When Ga2YBN4 (Pm) is calculated with HSE06@PBE, the theoretical lowest direct bandgap is 2.952 eV.
We ran HSEsol on alpha-alane (aluminum trihydride) (ε_biax = -2.4% in the (0001) plane, all other strains zero) and found that its theoretical lowest direct bandgap is 3.453 eV. Experiment gives unstrained AlH3 (R-3c) an optical gap of 3.72 eV (powder, UV-vis diffuse reflectance absorption edge).